Simulation summary

rhombohedral CrAsBr [R3m, rhombohedral] by MS2 → largest spin moment on one atom 2.625 μB
monoclinic FeCo₅ [Cm, monoclinic] by DFT (PBEsol) → largest spin moment on one atom 2.394 μB
orthorhombic CrSBr [Pmmn, orthorhombic] by DFT-LDA → largest spin moment on one atom 3.205 μB [lab value: ordered moment = 3.09 μB (orthorhombic FeOCl-type, for Cr, 1.8 K, neutron powder diffraction)]
monoclinic CaMn₂O₄ [C2/c, monoclinic] by DFT (PBE) → largest spin moment on one atom 3.406 μB [lab value: CaMn2O4 (orthorhombic, Pbcm): ordered moment = 3.6 μB (for Mn, 4.2 K)]